Simulation summary

In the lab, CsErSe3Zn (Cmcm) shows an optical gap of 2.56 eV (for the face normal to the 10.9 Å axis, at an unstated temperature, by optical absorption, on a single crystal). an optimally tuned hybrid gives CsErSe3Zn (#63) (on the r2SCAN+rVV10 structure) (remark: 4f levels left out) a calculated minimum direct band gap of 3.89 eV.

AM05 gives kagome-staircase nickel orthovanadate an elastic stiffness coefficient c33 of 232 GPa, an elastic stiffness coefficient c44 of 60.9 GPa and an elastic stiffness coefficient c66 of 63.2 GPa.

When CuGaTe2 (I-42d) is measured, the formation enthalpy is -168.2 kJ/mol. DFT-r2SCAN predicts that chalcopyrite copper gallium telluride has an E_form of -0.3 eV atom⁻¹.

In the lab, SmPO4 (P21/c) shows a volume of 11.76 Å³/atom (diffraction). DFT-HSE06 predicts that samarium phosphate (#14) has an atomic volume of 12 Å³ per atom.

When ClInS4Sb2 (C2/m) is measured, a = 19.877, b = 3.852, c = 11.484 Å (293 K, X-ray diffraction, on the paper's own axes). optB86b-vdW gives ClInS4Sb2 (#12) a unit-cell parameter a of 19.888 angstrom, a lattice parameter b of 3.872 angstrom, a length of lattice vector c of 11.458 angstrom and a β angle of 118.41 deg.

Experiment gives LaCuOS (P4/nmm) a band gap of 3.14 eV (tetragonal, direct). CAM-B3LYP gives LaCuOS (P4/nmm) (on the r2SCAN structure) a calculated E_gap of 5.8 eV.

Experiment gives V6O13 (C2/m) a = 11.922, b = 3.68, c = 10.138 Å (on the paper's own axes). BLYP predicts that hexavanadium tridecaoxide (#12) has a unit-cell parameter a of 12.045 angstrom, a lattice parameter b of 3.692 angstrom, a length of lattice vector c of 10.460 angstrom and a β angle of 100.72 deg.

Experiment gives ZnGeP2 (I-42d) a band gap of 2.2 eV. r²SCANh predicts that chalcopyrite zinc germanium phosphide (on the r2SCAN structure) has a calculated E_gap of 1.9 eV.

DFT-r2SCAN predicts that GdRh2Si2 (#139) has a cohesive energy E_coh of 6.01 eV atom⁻¹.

When GaP (F-43m) is measured, the shear modulus is 55.3 GPa (isotropic average of measured elastic constants), the Young's modulus is 140 GPa, the Poisson's ratio is 0.31 (single crystal), the C11 is 143.9 GPa (zinc blende) and the C12 is 62.03 GPa (zinc blende, 300 K). B3LYP gives zinc-blende GaP (F-43m) a shear modulus of a randomly oriented polycrystal of 56.5 GPa, an E_iso of 136 GPa, a Poisson's ratio (polycrystalline average) of 0.207, an elastic stiffness coefficient c11 of 132 GPa, an elastic stiffness coefficient c12 of 50.4 GPa and an elastic stiffness coefficient c13 of 50.4 GPa.

Measurements on KF (Fm-3m) find a refractive index of 1.363 (cubic, at 589 nm, 298 K). r²SCAN with independent particles and HSE06's gap, at 589 nm gives KF (Fm-3m) (on the r2SCAN structure) a refractive index (RI) of 1.40 and a birefringence of 0.000.

revPBE+D3 gives hexagonal lanthanum oxide (#164) a shear modulus of a randomly oriented polycrystal of 41.4 GPa, an E_iso of 111 GPa, a Poisson's ratio (polycrystalline average) of 0.341, an elastic stiffness coefficient c11 of 203 GPa, an elastic stiffness coefficient c12 of 122 GPa and an elastic stiffness coefficient c13 of 80.6 GPa.

HSEsol gives strontium thiogallate (#70) an E_form of -1.3 eV atom⁻¹.

Measurements on RbBr (Fm-3m) find a formation enthalpy of -389.2 kJ/mol (298 K). PET-MAD (a learned potential that was trained on r²SCAN), at its own relaxed structure and not DFT's gives rocksalt rubidium bromide an E_form of -2.0 eV atom⁻¹.

When Ba3ClO10P3 (Pca21) is measured, the volume is 16.64 Å³/atom (293 K, diffraction). revPBE gives Ba3ClO10P3 (#29) an atomic volume of 18 Å³ per atom.

Measurements on CsI (Pm-3m) find a refractive index of 1.7876 (at 589.3 nm). revPBE predicts that CsCl-type cesium iodide (remark: of the electrons alone, at long wavelengths) has a refractive index (RI) of 1.71 and a birefringence of 0.000.